Calculated properties

formula & space group & system & theory & remark & result & expt. \\
\hline
Cs$_2$FI & R$\bar{3}$m & at 3 GPa & GGA-PBEsol & - & calculated smallest direct gap 3.692 eV & - \\
Zr$_5$Al$_2$C$_3$ & R$\bar{3}$m & - & GGA-PBE & - & volume 16.7 Å³/atom & - \\
RbKCa$_2$F$_6$ & Fm$\bar{3}$m & uniaxial [001] strain of +3% & WC & - & volume 17.5 Å³/atom & - \\
Mg$_6$SnSb & Amm2 & - & PET-OMat-S (machine-learned potential) & - & formation energy -0.09 eV/atom & - \\
MnI2 & P-3m1 & at 8 GPa & LDA & not the ground state & volume 25.8 Å³/atom & - \\
AgIn & P4/mmm & (110) biaxial strain, ε = +2% & r²SCAN & - & volume 20.8 Å³/atom & - \\
KCo$_2$SbAs & I4mm & uniaxial [001] strain of -0.75% & GGA-PBEsol & - & lattice constant a 3.797 Å; lattice constant c 14.17 Å; density 5.750 g/cm³; mean distance to the nearest neighbour 2.522 Å; shortest distance from Sb to its first shell of neighbours 2.469 Å; longest distance from Sb to its first shell of neighbours 2.469 Å & - \\
In$_5$AlP$_4$As$_2$ & P3m1 & (0001) biaxial strain, ε = -2% & GFN1-xTB (tight binding) & - & volume 25.2 Å³/atom & - \\
GaSbSe$_2$Te & - & two-dimensional (2D) nanosheet & GGA-PBEsol & doubtful & electron affinity 4.93 eV & - \\
PSN & Pmm2 & - & WC & - & calculated band gap 2.28 eV & Pb2ScNbO6 (alloy, Pm-3m): band gap = 3.2 eV (optical absorption edge) \\
CaZn3O4 & I-42m & - & LDA & - & volume 12.5 Å³/atom & - \\
MoTiSe$_4$ & - & two-dimensional (2D) nanosheet, constrained to the HfTiSe$_4$ lattice & GGA-PBE & - & magnetic moment 0.12 μB/atom & - \\